First-principles data

compound & symmetry & case & experimental value & method & remark & result \\
\hline
TaHfMoC3 & P3m1 & constrained to the TaWMoC3 lattice & - & r2SCAN & - & N(E) within ~0.2 eV of EF 0.364 states/eV per atom \\
PdNi2 & P-3m1 & - & - & PBEsol & - & mean magnitude of the group velocity on the Fermi surface 2.545 10⁵ m/s; spin polarization near the Fermi level -77.45 %; modulus of rigidity (Hill average) 88.30 GPa; VRH Young's modulus 232.6 GPa; single-crystal elastic constant C11 346.2 GPa; single-crystal elastic constant C12 155.6 GPa \\
HfO2 & P42/nmc & - & HfO2 (phase not stated): Poisson's ratio 0.2 & PET-OMat-S (machine-learned potential) & - & single-crystal elastic constant C44 12.72 GPa; polycrystalline Poisson's ratio ν (Hill average) 0.359 \\
copper gallium sulfide (CuGaS2) & P4/mmm & +2% axial strain in the [001] direction & - & PBEsol & - & N(E) within ~0.2 eV of EF 0.379 states/eV per atom; mean magnitude of the group velocity on the Fermi surface 6.934 10⁵ m/s; elastic strain energy 3.155 meV/atom; uniaxial stress σ (positive in tension) 3.145 GPa \\
copper indium telluride (CuInTe2) & I-42d & - & volume 29.33 Å³/atom (diffraction) & PBEsol & - & volume 30 Å^3/atom \\
Hf2ZrTiO8 & Pmm2 & under 4.5 GPa & - & LDA & - & calculated direct band gap 2.817 eV \\
Mg5ZnO6 & C2/m & uniaxial [100] strain of -3.6%, laterally clamped & - & HSE06@PBE & - & calculated direct band gap 6.095 eV \\
WMo2S6 & P3m1 & +2% axial strain in the [11-20] direction & - & GFN1-xTB (tight binding) & doubtful: it relaxed to a cell whose proportions differ from the given one's by over 8% & hole eff. mass (directional harmonic avg.) 0.742 m_e; elastic strain energy 3.237 meV/atom; uniaxial stress σ (positive in tension) 2.917 GPa \\
MgZnO2 & R3m & - & Mg0.5Zn0.5O (alloy): band gap 4.5 eV (film, metastable solid solution) & PBE0@PBE & - & calculated band gap 4.2 eV \\
AlGaSb2 & P3m1 & - & - & LDA & - & volume 28 Å^3/atom \\
cubic Laves phase SrPd2 & Fd-3m & - & volume 19.97 Å³/atom (diffraction) & RPBE & - & volume 22 Å^3/atom \\
Sc2InAlN4 & Pmmm & at 10 GPa & - & LDA & - & hole eff. mass (directional harmonic avg.) 0.430 m_e \\
AlCu & P-6m2 & - & AlCu (body-centered orthorhombic): band gap 0 eV (metallic, no gap) & r2SCAN & - & calculated band gap 0.0 eV \\
RuRhGa2 & P4/mmm & - & - & PET-OMat-S (machine-learned potential) & - & frequency of the lowest Γ-point optical mode (negative values denote imaginary frequencies) 101.8 cm⁻¹ \\
Na2TiMoO6 & R3 & biaxially strained by -3% in the (0001) plane & - & rev-vdW-DF2 & doubtful & hole eff. mass (directional harmonic avg.) 2.270 m_e \\
KLuS2 & R-3m & at 1 GPa & KLuS2 (R-3m): optical gap 4.03 eV (at room temperature, by photoluminescence excitation, on Eu-doped single-crystalline platelets) & PBE & - & calculated band gap 2.3 eV \\
GeFCl & P4/nmm & - & - & r2SCAN & doubtful & lattice parameter c 7.547 Å \\
NiPtAg2Cu4 & P4/mmm & -2.4% biaxial strain in the (001) plane & - & PBEsol & - & (001) out-of-plane strain 4.194 % \\
CdI2-type vanadium ditelluride & - & - & - & LDA & - & N(E) within ~0.2 eV of EF 0.860 states/eV per atom; mean magnitude of the group velocity on the Fermi surface 3.010 10⁵ m/s; maximum local spin moment 0.006 Bohr magnetons; spin polarization near the Fermi level 1.33 % \\
rock salt sodium fluoride & Fm-3m & +2% axial strain in the [110] direction & - & vdW-DF-cx & - & elastic strain energy 1.044 meV/atom; uniaxial stress σ (positive in tension) 1.316 GPa \\
GdNiSi3 & P2/m & - & - & PBE+U & - & maximum local spin moment 6.900 Bohr magnetons \\
YGaN2 & P3m1 & biaxially strained by +2.4% in the (0001) plane & - & PET-OMat-S (machine-learned potential) & - & elastic strain energy 6.762 meV/atom; average in-plane stress (tensile positive) 2.900 GPa \\
GaSc3O6 & R3 & - & - & PBEsol & - & calculated band gap 4.3 eV \\
NiCd2Al & Pm & - & - & MACE-MPA-0 (machine-learned potential) & - & frequency of the lowest Γ-point optical mode (negative values denote imaginary frequencies) 53.49 cm⁻¹ \\
ZrHfO4 & I4_1/a & - & - & PBEsol & - & calculated band gap 4.2 eV \\
ZrTi2VS8 & P2/m & - & - & LDA & - & calculated band gap 0.0 eV \\
TiNbRu4Al2 & P4/mmm & - & - & PET-OMAD-S (machine-learned potential) & - & modulus of rigidity (Hill average) 111.8 GPa; VRH Young's modulus 285.8 GPa; single-crystal elastic constant C11 362.1 GPa; single-crystal elastic constant C12 149.0 GPa; single-crystal elastic constant C13 133.0 GPa; single-crystal elastic constant C33 380.0 GPa \\
thallium gallium diselenide (TlGaSe2) & - & ultrathin sheet & - & HSE06@PBE & doubtful & valence band maximum below the vacuum level 5.7 eV \\
cubic rubidium sulfide & - & biaxially strained by -1% in the (001) plane & unstrained Rb2S (Fm-3m): volume 37.31 Å³/atom (diffraction) & PBEsol & - & volume 37 Å^3/atom \\
BeZn3S4 & P3m1 & biaxially strained by +1% in the (11-20) plane & - & PET-OMat-S (machine-learned potential) & - & volume 19 Å^3/atom \\
BaNi4PbSi2 & P-6m2 & - & - & PBEsol & - & N(E) within ~0.2 eV of EF 0.704 states/eV per atom \\
lead(II) oxide (PbO) & Cmce & - & PbO (P4/nmm): smallest direct gap 2.84 eV (300 K, optical absorption) & vdW-DF-cx & doubtful: this method may have relaxed the cell to another structure than the given one & calculated direct band gap 1.503 eV \\